DFT results

hybrid DFT (HSE06) run on ZnAs (zinc monoarsenide) [P2_1/c] finished: volume per atom = 20.8 Å3/atom [measured: ZnAs (Pbca): volume = 19.49 Å³/atom (300 K, diffraction)]
DFT (PBEsol) run on B2 VRu [Pm-3m] finished: volume per atom = 13.1 Å3/atom [measured: volume = 13.37 Å³/atom (diffraction)]
B3LYP run on Ga2Ti8GeO21 [Imm2] finished: volume per atom = 13.8 Å3/atom
hybrid DFT (HSE06) run on AlTaSiO6 [P4_2nm] finished: volume per atom = 9.4 Å3/atom
r2SCAN+rVV10 run on AuSbTe [C2/c] finished: volume per atom = 27.2 Å3/atom
DFT (r2SCAN) run on Sc8O [P-3m1] finished: volume per atom = 21.8 Å3/atom
r2SCAN+rVV10 run on CsW2(NO2)F14 [P-1] finished: volume per atom = 14.3 Å3/atom
r2SCAN+rVV10 run on La3Sn [Pm-3m] finished: volume per atom = 31.4 Å3/atom [measured: volume = 33.65 Å³/atom (diffraction)]
DFT (r2SCAN) run on Ag3GeF7 [Cm] finished: volume per atom = 13.9 Å3/atom
DFT (PBEsol) run on Li5MgHf18N24 [P-3m1] finished: volume per atom = 10.9 Å3/atom
DFT (PBEsol) run on CuAg2Zn3 [P4/mmm] finished: volume per atom = 14.2 Å3/atom
DFT (r2SCAN) run on AgSbTeO6 [Pna2_1] finished: volume per atom = 12.5 Å3/atom
r2SCAN+rVV10 run on Na2PdH4 [P4/mmm] finished: volume per atom = 12.5 Å3/atom
r2SCAN+U run on K4Ti9O20 [C2] finished: volume per atom = 13.5 Å3/atom
DFT (r2SCAN) run on MgNb2O6 (magnesium niobate) [P4_2/mnm] finished: volume per atom = 11.4 Å3/atom [measured: MgNb2O6 (Pbcn): volume = 11.31 Å³/atom (diffraction)]
DFT (r2SCAN) run on BeSc2Se4 [Pnma] finished: volume per atom = 22.6 Å3/atom
DFT (r2SCAN) run on CrTiNbO6 [P312] finished: volume per atom = 10.4 Å3/atom
DFT (r2SCAN) run on Na6LiSc14As7S14 [R-3] finished: volume per atom = 20.4 Å3/atom
DFT (r2SCAN) run on PbSnGeTe3 [Cm] finished: volume per atom = 32.4 Å3/atom
DFT (r2SCAN) run on Ca2CuN [Cmcm] finished: volume per atom = 19.1 Å3/atom
DFT (r2SCAN) run on Na2ScInS4 [R-3m] finished: volume per atom = 20.5 Å3/atom
DFT (r2SCAN) run on Sc4SbSeBr4 [P2/m] finished: volume per atom = 26.4 Å3/atom
DFT (r2SCAN) run on ordered Mg0.625Zn0.375Se2 [R-3] finished: volume per atom = 21.9 Å3/atom
r2SCAN+U run on La2Cu2O5 [Pnma] finished: volume per atom = 16.2 Å3/atom [measured: La2Cu2O5 (Pbam): volume = 12.52 Å³/atom (296 K, diffraction)]